DFT results

Sc$_2$TiRh$_3$ (P4/mmm) was studied in GGA-PBEsol, where its K$_0$ equals 162 GPa. Within evGW@r2SCAN, RbBeBr$_3$ (Cmc2$_1$) is found to have a theoretical band-gap energy of 7.56 eV. Within TM, Cd$_4$S$_3$Te (Pmn2$_1$) is found to have a directional harmonic mean hole mass ⟨1/m$_h$*⟩⁻¹ of 0.333 m_e. Experimentally, ZnTe (P63mc) has a band gap of 2.3 eV (nanostructure, micro-photoluminescence of single nanowires at room temperature). wurtzite zinc telluride (P6$_3$mc) (under +3.38% shear between [0001] and [1$\bar{1}$00]) was studied in evGW0@r2SCAN, where its theoretical direct band gap equals 2.550 eV. Within vdW-DF3-opt1, Sn$_2$S$_2$SeTe (P1) is found to have a density of states N(E) averaged over approximately E$_F$ ± 0.4 eV of 0.240 states/eV per atom. Within LDA, Fe$_5$Ga (C2/m) ([010] axis strained uniaxially by +2.4%) is found to have a theoretical band-gap energy of 0.00 eV. Within HSE, scandium monotelluride (ScTe) (P6$_3$/mmc) (+1.6% isotropic strain within the (0001) plane) is found to have a theoretical band-gap energy of 0.00 eV. Within r²SCAN, Y$_2$AlInO$_6$ (Cm) is found to have a volume per atom of 12.8 Å^3/atom. trichromium silicide (Cr$_3$Si) (Pm$\bar{3}$n) (-1% isotropic strain within the (111) plane) was studied in HSE, where its density of states N(E) averaged over approximately E$_F$ ± 0.2 eV equals 0.495 states/eV per atom, its energy relative to the unstrained structure equals 3.762 meV atom⁻¹ and its mean in-plane stress (negative in compression) equals -5.624 GPa. When HgTe (F-43m) is measured, the volume is 33.85 Å³/atom (diffraction). Within Stillinger-Weber (force field), zinc-blende mercury(II) telluride is found to have a volume per atom of 33.7 Å^3/atom. Co$_2$RuSi$_2$ (I4/mmm) (+2% isotropic strain within the (001) plane) was studied in GGA-PBEsol, where its volume per atom equals 12.2 Å^3/atom. As measured, unstrained ZnTa2O6 (Pbcn) has a volume of 11.32 Å³/atom (diffraction). trirutile zinc tantalate ([001] axis strained uniaxially by +1.5%) was studied in GGA-PBEsol, where its volume per atom equals 11.5 Å^3/atom.